| formula | symmetry | system | theory | remark | result | lab value |
|---|---|---|---|---|---|---|
| Nb2WMo2 | C2/m | (100)-oriented surface, 6.5 Å slab | PBEsol | - | surface energy γ 3.09 J/m² | - |
| PbCdSe2 | R-3m | neutral lead vacancy (VPb), 28-atom cell, chemical potentials of the pure elements | PBEsol | - | formation enthalpy 1.80 eV | - |
| ZnSnO3 | C2/m | - | PBEsol | - | volume 12.3 Å³ per atom | - |
| RbSbF6 | R-3 | (11-20)-oriented surface, 7.7 Å slab | r²SCAN | - | E_vac − E_CBM 3.79 eV | - |
| Al5InP2As3Sb | P1 | - | PBE | doubtful | direction-averaged optical dielectric constant 10.01; mean long-wavelength refractive index 3.164 | - |
| MoNi | P4/nmm | (110)-oriented surface, 11.1 Å slab | PBE | - | density of electronic states g(E) within roughly 0.2 eV on either side of the Fermi level 1.294 states/eV per atom | - |
| As3P | R-3m | (10-11)-oriented surface, 16.2 Å slab | PBEsol | - | surface energy γ 0.35 J/m² | - |
| marcasite-type RuAs2 | Pnnm | (100) surface, 13.7 Å film | PET-OMat-S (machine-learned potential) | - | surface energy γ 1.80 J/m² | - |
| CrSn2 | P6422 | (0001) surface, 9.9 Å film | SevenNet-0 (machine-learned potential) | - | surface energy γ 0.28 J/m² | - |
| Si6CN7 | Pm | dopant pair: middle | PBEsol | - | d_min(C–C) 4.020 Å | - |
| AlB2-type TaB2 | P6/mmm | Pb substituting for Ta, 1 in 8 | r²SCAN | - | density of electronic states g(E) within roughly 0.4 eV on either side of the Fermi level 0.347 states/eV per atom | - |
| Rh6PbGe | P-6m2 | neutral rhodium vacancy (VRh) (site 2 of 2), 24-atom cell, chemical potentials of the pure elements | PBE | - | formation enthalpy 0.63 eV | - |
| WMoSe2Te2 | P3m1 | neutral Mo-on-Te antisite (next to 3 Mo), 24-atom cell | PBE | - | total magnetic moment per cell 2 μ_B; largest atomic spin magnetic moment 1.635 μ_B | - |
| zinc-blende AlAs | - | silicon at the arsenic position (SiAs), substitution level 1/27 | revPBE | doubtful: it includes the strain energy of another functional's geometry | substitution energy 2.10 eV | - |
| 2H-WTe2 | P63/mmc | sheet, 1 layer | rev-vdW-DF2 | - | E_vac − E_CBM 3.78 eV | - |
| BaSrTi2O6 | P4/mmm | neutral oxygen vacancy (VO) (site 1 of 3), 30-atom cell, chemical potentials of the pure elements | PBE | - | formation enthalpy 5.04 eV | - |
| Pb2SSe | R-3m | - | HSE06@PBE | - | calculated direct band gap 0.577 eV | PbS0.5Se0.5 (alloy, Fm-3m): band gap = 0.33 eV (300 K) |
| Hf3S5Te | Cm | isolated sheet, N = 2 layers | PBE+D3(BJ) | - | mean distance to the closest neighbouring atom 2.558 Å; distance between the outermost atomic planes 9.470 Å; average interlayer spacing 6.098 Å | - |
| Ba2SrSn3O9 | P-3m1 | - | PBE+D3(BJ) | - | volume 14.5 Å³ per atom | - |
| Hf2SiGe | Pmmm | - | PBE | - | volume 18.4 Å³ per atom | - |
| RhCo2 | P-3m1 | (10-10)-oriented surface, 6.8 Å slab | PBEsol | - | net magnetization 1.42 μB/atom | - |
| Zr3GeO8 | I-42m | Nb substituting for Zr (4-fold site), 1 in 6 | RPBE | doubtful: it includes the strain energy of another functional's geometry | substitution energy 3.24 eV | - |
| B2 RuZr | - | (110)-oriented surface, 9.1 Å slab | PBE | doubtful: it includes the strain energy of another functional's geometry | surface energy γ 2.07 J/m² | - |
| K2TaNbS6 | Pm | - | PBEsol | - | mixing enthalpy with respect to R3m KNbS3 and R3m KTaS3 -0.282 meV atom⁻¹ | - |